First-principles data

| compound | symmetry | method | remark | result | observed |
|---|---|---|---|---|---|
| cubic dysprosium monoarsenide (DyAs) | Fm-3m, no. 225 | rVV10 | 4f levels left out | computed band gap 0.00 eV | - |
| orthorhombic I | Cmce | vdW-DF-cx | - | volume 38.8 Å³/atom | volume = 41.15 Å³/atom (100 K, diffraction) |
| fcc strontium | - | optB88-vdW | - | volume 52.0 Å³/atom | volume = 56.32 Å³/atom (diffraction) |
| orthorhombic RuGa2 | Fddd, no. 70 | PET-MAD (a learned potential that was trained on r²SCAN), at its own relaxed structure and not DFT's | - | volume 13.9 Å³/atom | - |